Calculated properties

DFT-LDA run on Sn₂HfS₂Se₄ in P3m1 finished: electron effective mass m* = 0.40 mₑ
HSE06 hybrid DFT run on δ-TaNO, (001) biaxial strain, ε∥ = +1.5%, ε⊥ = 0 finished: calculated smallest valence-to-conduction band gap at the same k-point = 2.966 eV; vs experiment: unstrained TaNO (C2/m): smallest direct gap 2.59 eV (powder, optical)
GW (G0W0@r2SCAN) run on TaAlBa₂O₆ in Fm3̄m finished: calculated bandgap = 5.46 eV
HSE06+BSE run on thortveitite-type Sc₂Ge₂O₇, (100) biaxial strain, ε = -1.5% finished: Eb (lowest direct exciton) = 0.804 eV, spectral position of the lowest-energy bright exciton = 5.562 eV, RI at 589 nm (incl. excitons) = 1.965; vs experiment: unstrained Sc2Ge2O7 (C2/m): refractive index 1.847